Calculated properties

As measured, GaTaO4 (P2/c) has a band gap of 4.61 eV (powder, diffuse reflectance). At the HSE06 level, wolframite-type GaTaO4 [P2/c] shows a calculated band gap E_g of 5.20 eV.

At the derived from AMSET without the carriers' screening of phonons (r2SCAN's bands fitted to HSE06's, with spin-orbit coupling), and from the phonons' Boltzmann equation (r2SCAN) level, CdZnSbAs [P212121] (temperature: 300) shows a maximum p-type thermoelectric figure of merit at 600 K (κ_L scaled from 300 K) of 0.66.

Experiment gives CuAlTe2 (chalcopyrite, I-42d) a density of 5.5 g/cm³. According to r2SCAN+rVV10, CuAlTe2 [R3m] has a mass density of 5.48 g/cm3 and a crystal binding energy relative to isolated atoms of 3.52 eV atom⁻¹.

At the PBEsol level, Mg14Ti7O12N9 [P-3m1] shows a G-modulus of 149 GPa and a Young's modulus (Y) of 356 GPa.